In2Au2MgBa (#164) was studied in PBEsol, where its volume equals 25.2 Å³/atom.

Within r²SCAN, GaZnLa (#194) is found to have a volume of 23.5 Å³/atom.

Within HSEsol, Ag5Ir (#65) is found to have a volume of 16.2 Å³/atom.

AlRuTa (#189) was studied in PBEsol, where its volume equals 15.3 Å³/atom.

Within GFN1-xTB (tight binding), GaB3N4 (#6) is found to have a volume of 8.2 Å³/atom.

Within r²SCAN, ordered K0.5Na0.5TaO3 (#225) ((001) in-plane biaxial strain of -3%) is found to have a volume of 11.9 Å³/atom.

Experimentally, Au (P63/mmc) has a volume of 17.77 Å³/atom (diffraction). hcp Au was studied in PBEsol, where its volume equals 17.0 Å³/atom.

Within PET-MAD-S 1.6 (machine-learned potential), Sr2La4Pd3Pt3 (I4/mmm) is found to have a volume of 24.5 Å³/atom.

Within PBEsol, BiTlLi2O4 (#121) is found to have a volume of 13.0 Å³/atom.

Ga2InP2As (#119) (under an applied pressure of 2 GPa) was studied in PET-MAD-S 1.6 (machine-learned potential), where its volume equals 22.3 Å³/atom.

Within HSE06, CaLiBN2 (#119) is found to have a volume of 16.2 Å³/atom.

Within r2SCAN+rVV10, BiInO4 (#63) is found to have a volume of 14.9 Å³/atom.

AuSrH3 (#160) was studied in r²SCAN, where its volume equals 14.4 Å³/atom.

PdRhO2 delafossite (ε_[11-20] = -2%, uniaxial) was studied in HSE06, where its volume equals 11.8 Å³/atom.

Within PET-MAD-S 1.6 (machine-learned potential), Cd7S2Te5 (#160) is found to have a volume of 32.2 Å³/atom.

Ti2MoCu (P4/mmm) was studied in r²SCAN, where its volume equals 15.1 Å³/atom.

Ag3SO4F (P-43m) (at 16 GPa) was studied in PBEsol, where its volume equals 11.8 Å³/atom.

Ag5Ca (#216) was studied in mBEEF, where its volume equals 20.2 Å³/atom.

Within vdW-DF3-opt2, Zn3HgSe4 (Amm2) is found to have a volume of 25.7 Å³/atom.

Measurements on unstrained AuAl2 (Fm-3m) find a volume of 18.00 Å³/atom (diffraction). Within HSE06, purple plague (AuAl2) (Fm-3m) (-1.5% biaxial strain in the (111) plane) is found to have a volume of 17.9 Å³/atom.

Within r²SCAN, SnAg2MgS4 (#111) is found to have a volume of 23.8 Å³/atom.

Within PBEsol, ordered CdS0.6Se0.4 (#160) is found to have a volume of 26.0 Å³/atom.

RuNb2HfN4 (#156) was studied in LDA, where its volume equals 10.7 Å³/atom.

SnZnSe2 (R3m) (at 1 GPa) was studied in PET-OMat-S+D3(BJ) (machine-learned potential), where its volume equals 26.0 Å³/atom.

Be4S3O (#215) was studied in AM05, where its volume equals 12.1 Å³/atom.

Within r²SCAN, NbSi4C5 (#44) is found to have a volume of 11.0 Å³/atom.

In experiments on unstrained CdTe (F-43m), the volume is 34.01 Å³/atom (diffraction). zinc-blende CdTe (F-43m) (+3% uniaxial strain along [110]) was studied in Stillinger-Weber (force field), where its volume equals 34.4 Å³/atom.

Within MACE-MPA-0 (machine-learned potential), FePSe (#31) (remark: doubtful: it relaxed to a cell whose proportions differ from the given one's by over 8%) is found to have a volume of 14.2 Å³/atom.

As measured, unstrained Si2N2O (Cmc21) has a volume of 11.82 Å³/atom (diffraction). sinoite (Si2N2O) ((001) in-plane biaxial strain of +1.5%) was studied in PET-OMAD-S (machine-learned potential), where its volume equals 12.3 Å³/atom.

BiIn2Au2Sb (#115) was studied in PBEsol, where its volume equals 25.2 Å³/atom.

SrNbSbO6 (Cm) was studied in optB86b-vdW, where its volume equals 14.9 Å³/atom.

Within PET-OMAD-S+D3(BJ) (machine-learned potential), half-Heusler IrTiAs is found to have a volume of 16.5 Å³/atom.